We ran HSE on P_N (site 1 of 2) in triclinic BaCuN in P-1, no. 2 (1 in every 12 substituted) and found that its theoretical widest gap near the Fermi level is 0.714 eV and its theoretical gap between filled and empty levels is 0.714 eV.

When neutral V_O (next to 2 Sn and 2 Zn) in orthorhombic MgO4SnZn2 in Pmm2, no. 25 (supercell of 32 atoms) is calculated with HSE06+D3(BJ), the theoretical widest gap near the Fermi level is 0.501 eV and the theoretical gap between filled and empty levels is 0.364 eV.

When a neutral Se-on-Te antisite in CdZn2SeTe2 in C222 (24-atom cell) is calculated with HSE, the theoretical widest gap near the Fermi level is 0.708 eV and the theoretical gap between filled and empty levels is 0.708 eV.

We ran r²SCAN on neutral V_Cl in trigonal CdCl6InRb in P312, no. 149 (supercell of 27 atoms) and found that its theoretical widest gap near the Fermi level is 2.362 eV and its theoretical gap between filled and empty levels is 0.860 eV.

When S_O (site 1 of 4) in monoclinic Hf3O8Sn in P2, no. 3 (1 in every 16 substituted) is calculated with B1WC, the theoretical widest gap near the Fermi level is 3.779 eV and the theoretical gap between filled and empty levels is 3.779 eV.

We ran HSE on Bi_Ta in orthorhombic Ta2O5 (ditantalum pentoxide) in Cmmm, no. 65 (x_Bi = 12.5%) and found that its theoretical widest gap near the Fermi level is 2.818 eV and its theoretical gap between filled and empty levels is 2.818 eV. Measurements on undoped Ta2O5 (phase not stated) find a band gap of 4.0 eV.

We ran WC on Mn_Co in monoclinic AuCoK2O4 in Pm, no. 6 (1 in every 4 substituted) and found that its theoretical widest gap near the Fermi level is 0.312 eV and its theoretical gap between filled and empty levels is 0.312 eV.

When Hf_Ti (6-fold site) in rhombohedral LiO6ScTi2 in R3, no. 146 (1 in every 8 substituted) is calculated with HISS, the theoretical widest gap near the Fermi level is 5.845 eV and the theoretical gap between filled and empty levels is 5.845 eV.

We ran HSE on monoclinic Bi2Cs2Pd in C2/c, no. 15 and found that its theoretical widest gap near the Fermi level is 1.035 eV and its theoretical gap between filled and empty levels is 1.035 eV.

We ran r2SCAN+D4 on Cd2HgZnSe4 in Amm2 and found that its theoretical widest gap near the Fermi level is 0.606 eV and its theoretical gap between filled and empty levels is 0.606 eV.

We ran HSE on Se_Sb (next to 3 Cd and 1 Sb) in triclinic Cd3Sb3Tl2 in P-1, no. 2 (1 in every 12 substituted) and found that its theoretical widest gap near the Fermi level is 0.274 eV and its theoretical gap between filled and empty levels is 0.000 eV.

We ran r²SCAN on Ge_Al (site 1 of 2) in tetragonal Al4As3GaSb2 in I-4m2, no. 119 (1 in every 20 substituted) and found that its theoretical widest gap near the Fermi level is 0.906 eV and its theoretical gap between filled and empty levels is 0.000 eV.

We ran HSE on Si substituting for As in LiFeAs2O7 in C2 (1 in 6) and found that its theoretical widest gap near the Fermi level is 1.529 eV, its theoretical gap between filled and empty levels is 1.045 eV, its net spin moment of the cell is 14 μB and its largest spin moment on one atom is 4.244 μB.

When Mg_Si in pyrite-type N2Si (1 in every 16 substituted) is calculated with LDA, the theoretical widest gap near the Fermi level is 4.801 eV and the theoretical gap between filled and empty levels is 0.000 eV.

When Sc2MnTeO8 in Cmmm is calculated with LDA, the theoretical widest gap near the Fermi level is 0.259 eV and the theoretical gap between filled and empty levels is 0.259 eV.

When H_O in spinel nickel orthogermanate (1 in every 16 substituted) is calculated with r²SCAN, the theoretical widest gap near the Fermi level is 1.089 eV and the theoretical gap between filled and empty levels is 1.089 eV.

We ran AM05 on Hf substituting for Ti in ramsdellite TiO2 in Pnma (1 in 8) and found that its theoretical widest gap near the Fermi level is 2.575 eV and its theoretical gap between filled and empty levels is 2.575 eV. When undoped TiO2 (anatase, I41/amd) is measured, the band gap is 3.2 eV (bulk value).

When Cd4Hg3Te7 in C2 is calculated with M05-2X, the theoretical widest gap near the Fermi level is 2.882 eV and the theoretical gap between filled and empty levels is 2.882 eV.

When P_S (site 1 of 3) in monoclinic AlBa2LiS4 in P2_1/m, no. 11 (1 in every 16 substituted) is calculated with B3PW91 (remark: doubtful), the theoretical widest gap near the Fermi level is 1.867 eV.

We ran LDA on neutral Si_C (next to 1 Si and 3 Ti) in trigonal C3Si2Ti in P3m1, no. 156 (supercell of 54 atoms) and found that its theoretical widest gap near the Fermi level is 0.800 eV and its theoretical gap between filled and empty levels is 0.800 eV.

We ran RS-DDH on monoclinic AlN7Sc5Y in Cm, no. 8 and found that its theoretical widest gap near the Fermi level is 1.002 eV and its theoretical gap between filled and empty levels is 1.002 eV.

When Zn_Cd (site 4 of 4) in monoclinic Cd2MgS3 in Cm, no. 8 (1 in every 12 substituted) is calculated with r²SCAN, the theoretical widest gap near the Fermi level is 2.267 eV and the theoretical gap between filled and empty levels is 2.267 eV.

When neutral Zn_Sr in hexagonal OSrTeZn in P6_3mc, no. 186 (supercell of 32 atoms) is calculated with evGW0@r2SCAN, the theoretical widest gap near the Fermi level is 2.534 eV and the theoretical gap between filled and empty levels is 2.534 eV.

We ran HSE on triclinic NbO10TaV2 in P1, no. 1 and found that its theoretical widest gap near the Fermi level is 3.344 eV and its theoretical gap between filled and empty levels is 3.344 eV.

When monoclinic Mg3O4Zn in C2/m, no. 12 is calculated with LDA, the theoretical widest gap near the Fermi level is 2.262 eV and the theoretical gap between filled and empty levels is 2.262 eV.

When Ta_Sn (3-fold site) in monoclinic Sn3O4 (tritin tetraoxide) in P2_1/c, no. 14 (1 in every 12 substituted) is calculated with HISS (remark: doubtful), the theoretical widest gap near the Fermi level is 1.591 eV. In experiments on Sn3O4 (P21/c), the band gap is 2.46 eV (powder, nanostructure, UV-vis diffuse reflectance).

When Bi_Sn in tetragonal Mg2P4SiSn in I-4, no. 82 (1 in every 8 substituted) is calculated with HSE, the theoretical widest gap near the Fermi level is 0.907 eV, the theoretical gap between filled and empty levels is 0.419 eV, the net spin moment of the cell is 1 μB and the largest spin moment on one atom is 0.115 μB.

We ran r2SCAN+D3(BJ) on Te_S in monoclinic BaLi2SSe3Si in Cm, no. 8 (1 in every 8 substituted) and found that its theoretical widest gap near the Fermi level is 2.399 eV and its theoretical gap between filled and empty levels is 2.399 eV.

We ran GW (G0W0@HSE06) on neutral Zn_i in tetragonal HgS5Zn4 in I-4, no. 82 (supercell of 40 atoms) (remark: doubtful) and found that its theoretical widest gap near the Fermi level is 1.825 eV.

When Cu_Si in thortveitite (scandium pyrosilicate) (x_Cu = 16.7%) is calculated with SOGGA, the theoretical widest gap near the Fermi level is 3.225 eV and the theoretical gap between filled and empty levels is 0.241 eV.

We ran mTASK on Pt_Pd in monoclinic Cs2PdSb2 in C2/c, no. 15 (1 in every 6 substituted) and found that its theoretical widest gap near the Fermi level is 1.427 eV and its theoretical gap between filled and empty levels is 1.427 eV.

We ran DD-PBE0 on O_Cl in rhombohedral Cl6K3Y in R-3, no. 148 (1 in every 24 substituted) and found that its theoretical widest gap near the Fermi level is 6.591 eV, its theoretical gap between filled and empty levels is 6.591 eV, its net spin moment of the cell is 1 μB and its largest spin moment on one atom is 0.749 μB.